PBEsol gives orthorhombic Hg2Tl4ClF3 in No. 21 a conduction-band effective mass of 0.26 mₑ.
GW (G₀W₀@HSE06) gives tetragonal ScAlN2 in No. 115 a theoretical bandgap energy of 3.7 eV.
LDA gives tetragonal Zr2Al in No. 140 an average volume per atom of 20 Å^3/atom.
PBEsol predicts that monoclinic Cu2ZrS3 in No. 12 has an average volume per atom of 18 Å^3/atom.
r2SCAN gives hexagonal TaNb2C3 in No. 190 a calculated density of 9.164 g/cm^3, an average nearest-neighbour interatomic distance of 2.167 Å, a lattice constant a of 5.301 Å, a unit cell dimension c of 5.999 Å, an average nearest-neighbor distance around Ta (CN = 3) of 2.200 Å and an average nearest-neighbor distance around Nb (CN = 3) of 2.175 Å.
HISS gives monoclinic La2PdZn2 in No. 12 an average volume per atom of 23 Å^3/atom.
SevenNet-0 (machine-learned potential) predicts that monoclinic Zn4Hg2Se2TeS3 in No. 5 has a lowest zone-centre optic mode frequency (negative when imaginary) of 23.67 1/cm.
When CaAg2Ge2 (I4/mmm) is measured, the volume is 20.49 Å³/atom (diffraction). r2SCAN predicts that orthorhombic CaAg2Ge2 in No. 69 has an average volume per atom of 20 Å^3/atom.
r2SCAN gives tetragonal V2NbNi in No. 123 (remark: without LO-TO splitting) a top zone-centre optical mode of 255 1/cm.
HSE06 predicts that B11 TiAu in No. 129 (+0.8% uniaxial strain along [001]) has a theoretical bandgap energy of 0.0 eV.
optB88-vdW predicts that tetragonal CoNi2 in No. 139 (-1% biaxial strain in the (001) plane) has an average volume per atom of 11 Å^3/atom.
r2SCAN gives tetragonal Nb2CrMn3 in No. 123 a lattice constant a of 2.969 Å, a unit cell dimension c of 8.940 Å, a calculated density of 8.483 g/cm^3, an average nearest-neighbour interatomic distance of 2.548 Å and an average nearest-neighbor distance around Cr (CN = 8) of 2.492 Å.